## TiCo₂B₄ (Immm)
DFT-PBEsol results
cell volume per atom: 8 Å³ per atom

## Pd₂CuAl₄ (R-3m)
mBEEF results
N(E) within ~0.2 eV of E_F: 0.289 states/eV per atom

## La₄SiSbSe₂ (Imma)
DFT-PBEsol results
N(E) within ~0.4 eV of E_F: 0.399 states/eV per atom

## Na3Ba2SrAsSb2 (Amm2)
DFT-HSE06 results
calculated E_g^dir: 1.420 eV

## Ti₂NbSb (Ama2), -0.75% biaxial strain in the (001) plane
DFT-r2SCAN results
longest Ti–neighbour distance in the first coordination sphere: 3.361 angstrom
strain component in the direction normal to (001): 0.973 %

## KRbU₂O₆ (Fm-3m)
DFT-r2SCAN results
largest on-site spin moment: 1.083 μ_B
median of the optical transition energies: 7.157 eV

## Co2NiAg3 (P3m1), +2% biaxial strain in the (0001) plane, other dimensions held
DFT-PBEsol results
calculated bandgap: 0.0 eV

## Ir₂HgGa (P4/mmm)
DFT-PBEsol results
remark: doubtful: two programs disagree under PBEsol
index of refraction at 589 nm: 2.695
imaginary refractive index (193 nm): 2.040

## La₂SeO₅ (Aem2)
r²SCAN+rVV10 results
cell volume per atom: 16 Å³ per atom

## IrNi₅ (P-62m), +0.75% biaxial strain in the (0001) plane
rMS-RPBEl results
magnetic moment: 0.7 μ_B/atom

## SmAuGe (Cmc2₁)
DFT-r2SCAN results
remark: doubtful: it includes the strain energy of another functional's geometry
ΔH_f: -0.9 eV/atom

## WCu (Pmma), on the lattice of WIr
DFT-r2SCAN results
N(E) within ~0.2 eV of E_F: 0.621 states/eV per atom
average band velocity magnitude at E_F: 4.549 10⁵ m/s

## Ru₃Co (Immm)
DFT-r2SCAN results
magnetic moment: 1.0 μ_B/atom

## MgCd6ZnS8 (P-42m), at 4 GPa
TM results
hole conductivity effective mass (directional harmonic mean): 0.409 m0

## BiSb₃SeTe₅, nanosheet
DFT-PBEsol results
electron effective mass m*: 0.09 m0

## Mg2HfGeO6 (R3), +3.6% uniaxial strain along [0001], other dimensions held
MN12-SX results
calculated E_g^dir: 5.633 eV

## Cd2Ga2O5 (R3m)
MACE-MPA-0 (machine-learned potential) results
bulk modulus K: 128 GPa

## RbAuF6 (R-3), +0.5% biaxial strain in the (0001) plane
DFT-PBEsol results
cell volume per atom: 16 Å³ per atom

## Pt₃Ni (P6₃/mmc), at 8 GPa
TASK results
calculated bandgap: 0.0 eV

## LaYSbP (R3m)
PET-OMAD-S (machine-learned potential) results
remark: without LO-TO splitting
highest optical phonon frequency at Γ: 229 cm⁻¹

## Ca₈Bi₃AsO₂ (Amm2)
MACE-MPA-0 (machine-learned potential) results
cell volume per atom: 26 Å³ per atom

## CIn₄Cl₆O (R3m), at 1 GPa
r²SCAN+D3(BJ) results
density: 3.648 g/cm^3
average nearest-neighbor distance ⟨d_NN⟩: 2.174 angstrom
In-site bond distance averaged over the first neighbor shell: 2.494 angstrom

## Ba₂LaRuO₆ (R-3), -1.6% uniaxial strain along [1-100]
DFT-r2SCAN results
largest on-site spin moment: 2.099 μ_B
strain energy: 0.042 meV per atom
uniaxial normal stress (compression negative): -0.291 GPa
experiment: unstrained Ba2LaRuO6 (P-1): ordered moment 1.96 μB (powder, for Ru, neutron diffraction)

## Mn₃Pt₅ (P2/m), -1% biaxial strain in the (001) plane
PET-OMat-S (machine-learned potential) results
cell volume per atom: 15 Å³ per atom

## MoNi₄ (I4/m), +2% biaxial strain in the (110) plane
DFT-r2SCAN results
cell volume per atom: 12 Å³ per atom
experiment: unstrained MoNi4 (I4/m): volume 11.66 Å³/atom (diffraction)

## LiLa₂FeO₆ (R-3), -1% biaxial strain in the (11-20) plane
DFT-HSE06 results
remark: not the ground state
magnetic moment: 0.3 μ_B/atom

## La5Nb2O12 (C2/m), +1.5% uniaxial strain along [100]
PBEsol+DMFT results
calculated bandgap: 0.0 eV

## Rb₂AgLaCl₆ (Fm-3m), +0.75% biaxial strain in the (110) plane
PET-MAD-S 1.6 (machine-learned potential) results
cell volume per atom: 33 Å³ per atom

## KrF2 (P42/mnm), at 4 GPa
HSE06+D3(BJ) results
cell volume per atom: 17 Å³ per atom

## Sn₂GeS₆ (R-3), at 2 GPa
r²SCAN+rVV10 results
volumetric change: -5.422 %

## LiNbPt₂ (P4/mmm)
DFT-PBEsol results
N(E) within ~0.2 eV of E_F: 0.587 states/eV per atom
average band velocity magnitude at E_F: 5.751 10⁵ m/s
Hill shear modulus: 86.88 GPa
E_Hill: 219.1 GPa
elastic modulus C11: 297.4 GPa
elastic modulus C12: 100.3 GPa

## GdCu₂O₄ (I4₁/a)
DFT-PBEsol results
unit-cell edge length a: 5.662 angstrom
unit-cell edge length c: 9.575 angstrom
density: 7.539 g/cm^3
average nearest-neighbor distance ⟨d_NN⟩: 1.946 angstrom